Al2AsP (space group P3m1), -1.5% biaxial strain in the (10-10) plane by PBE -> theoretical minimum direct band gap 1.731 eV
triclinic ordered Sn<sub>0.5</sub>Ge<sub>0.5</sub>S<sub>1.5</sub>Se<sub>0.5</sub> (space group No. 1), +1.5% biaxial strain in the (001) plane by HSE06@PBE -> theoretical minimum direct band gap 2.905 eV
trigonal LaAgOSe (space group No. 156), on the lattice of LaAgOTe by HSE06+D3(BJ) -> theoretical minimum direct band gap 0.559 eV
rhombohedral ScSbSe<sub>2</sub>Te (space group No. 160), +2.25% uniaxial strain along [1-100] by PBE+D2 -> theoretical minimum direct band gap 0.594 eV
Rb2PtS2 (space group Immm), +3% biaxial strain in the (001) plane, other dimensions held by optB88-vdW -> theoretical minimum direct band gap 1.561 eV
trigonal ordered Sc<sub>0.5</sub>Al<sub>0.5</sub>N (space group No. 164), +1.5% biaxial strain in the (0001) plane by PBE0 -> theoretical minimum direct band gap 3.371 eV
zinc-blende GaN (space group F-43m), +0.75% biaxial strain in the (001) plane by HSE06@PBE -> theoretical minimum direct band gap 2.647 eV; vs experiment: unstrained GaN (zincblende, F-43m): band gap 3.3 eV (0 K)
trigonal GaB<sub>3</sub>N<sub>2</sub>P<sub>2</sub> (space group No. 156) by r²SCAN+rVV10 -> theoretical minimum direct band gap 0.741 eV
rhombohedral InAlO<sub>3</sub> (space group No. 167) by HSE06 -> theoretical minimum direct band gap 3.771 eV
tetragonal Sc<sub>8</sub>O<sub>8</sub>STe<sub>3</sub> (space group No. 123), on the lattice of Y8O8STe3 by PBEsol (remark: doubtful: the gap is so narrow that the bands may be crossed or inverted) -> theoretical minimum direct band gap 0.806 eV
tetragonal ordered GeS<sub>0.2</sub>Se<sub>0.2</sub>Te<sub>0.6</sub> (space group No. 107) by LDA -> theoretical minimum direct band gap 0.353 eV
monoclinic Sn<sub>2</sub>As<sub>2</sub>O<sub>7</sub> (space group No. 14) by HSE06@PBE -> theoretical minimum direct band gap 3.261 eV
Ba2ZrTiO6 (space group Fm-3m) by PBE+U -> theoretical minimum direct band gap 2.633 eV
rhombohedral Ge<sub>2</sub>Bi<sub>2</sub>Te<sub>5</sub> (space group No. 160) by PBEsol0 (remark: doubtful: the step to a band edge, which was taken from another method's bands, may not hold here) -> theoretical minimum direct band gap 0.838 eV
zinc-blende beryllium sulfide by PBEsol -> theoretical minimum direct band gap 5.542 eV
tetragonal Ba<sub>2</sub>ZrSnO<sub>6</sub> (space group No. 123) by mBJ -> theoretical minimum direct band gap 3.829 eV; vs experiment: BaZr0.5Sn0.5O3 (alloy, Pm-3m): band gap 4.2 eV (UV-vis diffuse reflectance at room temperature)
monoclinic ordered W<sub>0.5</sub>Mo<sub>0.5</sub>S<sub>0.25</sub>Se<sub>1.75</sub> (space group No. 6) by LDA -> theoretical minimum direct band gap 1.192 eV
rhombohedral ordered ZnSe<sub>0.5</sub>Te<sub>0.5</sub> (space group No. 160) by HSE06 -> theoretical minimum direct band gap 1.567 eV; vs experiment: ZnSe0.5Te0.5 (alloy, F-43m): band gap 2.12 eV
cubic diamond (carbon) by PBE -> theoretical minimum direct band gap 5.588 eV; vs experiment: smallest direct gap 7.3 eV (diamond, 298 K)
trigonal Ga<sub>3</sub>P<sub>2</sub>As (space group No. 156) by HSE06@PBE -> theoretical minimum direct band gap 2.106 eV
tetragonal ordered Hf<sub>0.25</sub>Zr<sub>0.75</sub>O<sub>2</sub> (space group No. 115) by HSE06@PBE -> theoretical minimum direct band gap 6.234 eV
tetragonal In<sub>2</sub>GaAs<sub>3</sub> (space group No. 119) by PBE0 -> theoretical minimum direct band gap 1.145 eV
monoclinic ordered Mg<sub>0.25</sub>Zn<sub>0.75</sub>O (space group No. 6) by HSEsol -> theoretical minimum direct band gap 2.832 eV; vs experiment: Mg0.25Zn0.75O (alloy, wurtzite, P63mc): band gap 3.8 eV (film, 300 K, optical absorption)
cadmium iodide (CdI<sub>2</sub>), two-dimensional crystal, -1% biaxial strain in its plane by WC -> theoretical minimum direct band gap 2.605 eV
wurtzite zinc selenide (space group No. 186), +2% biaxial strain in the (0001) plane, other dimensions held by PBE+rVV10L -> theoretical minimum direct band gap 1.224 eV; vs experiment: unstrained ZnSe (wurtzite, P63mc): band gap 2.8 eV
orthorhombic AuBiCl<sub>4</sub> (space group No. 65), at 6 GPa by r²SCAN+D3(BJ) -> theoretical minimum direct band gap 1.448 eV
trigonal cesium hexafluorotitanate (Cs<sub>2</sub>TiF<sub>6</sub>) (space group No. 164), +1.5% biaxial strain in the (0001) plane by PBE0 -> theoretical minimum direct band gap 7.955 eV
AlB3N4 (space group P3m1), +1% biaxial strain in the (11-20) plane by PBEsol -> theoretical minimum direct band gap 4.564 eV
orthorhombic ordered InP<sub>0.75</sub>As<sub>0.25</sub> (space group No. 38), +4.5% shear strain between [100] and [001] by r²SCAN0 -> theoretical minimum direct band gap 1.649 eV
cubic ordered Ba<sub>0.5</sub>Sr<sub>0.5</sub>Hf<sub>0.5</sub>Ti<sub>0.5</sub>O<sub>3</sub> (space group No. 216) by HSEsol -> theoretical minimum direct band gap 3.948 eV
trigonal CaSnPbCl<sub>6</sub> (space group No. 149), +1.2% biaxial strain in the (0001) plane by HSE06@PBE -> theoretical minimum direct band gap 3.677 eV
anatase-type zirconia, -2.25% uniaxial strain along [001] by GLLB-SC -> theoretical minimum direct band gap 7.199 eV; vs experiment: unstrained ZrO2 (monoclinic, P21/c): smallest direct gap 5.3 eV (electron energy loss spectroscopy)